First-principles data

Heusler TiFe2Sn (Fm-3m) by MACE-MPA-0 (machine-learned potential) -> volume 13.8 Å³/atom [expt.: volume = 14.01 Å³/atom (diffraction)]
Ca2SrTi2O7 (I4/mmm, No. 139) by DFT (r2SCAN) -> theoretical band gap 2.26 eV
PdAuNiSn (P3m1) by hybrid DFT (HSE06) -> formation energy -0.09 eV/atom
Mo8Pd (I4/mmm), on the lattice of Nb8Pd by DFT (PBEsol) (remark: without LO-TO splitting) -> highest zone-center phonon 232 cm-1
Zn3CdO2S2 (C2, No. 5), +3% biaxial strain in the (001) plane by DFT (PBEsol) -> theoretical smallest direct gap 0.723 eV
HfRhCuSi2 (I-4m2) by hybrid DFT (HSE06) -> density of states within about 0.2 eV of the Fermi level 0.316 states/eV per atom
Cd2HgZnTeSe2S (Pm, No. 6) by PBEsol+D3(BJ) -> volume 26.2 Å³/atom
LaAgAs (P63/mmc, No. 194) by HISS -> density of states within about 0.2 eV of the Fermi level 0.745 states/eV per atom, shear modulus (Hill average) 41.71 GPa, Young's modulus (Hill average) 106.6 GPa, elastic constant C11 162.5 GPa, elastic constant C12 61.65 GPa, elastic constant C13 56.67 GPa
Sc2SnSe4 (Fd-3m) by TM (remark: doubtful: it includes the strain energy of another functional's geometry) -> formation energy -1.29 eV/atom
In6PAs3Sb2 (P-4m2, No. 115) by r2SCAN+D3(BJ) (remark: doubtful: it includes the strain energy of another functional's geometry) -> formation energy -0.28 eV/atom
ordered AlP0.5As0.5 (R3m, No. 160) by DFT (PBEsol) (remark: without LO-TO splitting) -> highest zone-center phonon 417 cm-1
Nb4Au (C2/m) by DFT (LDA) -> theoretical band gap 0.00 eV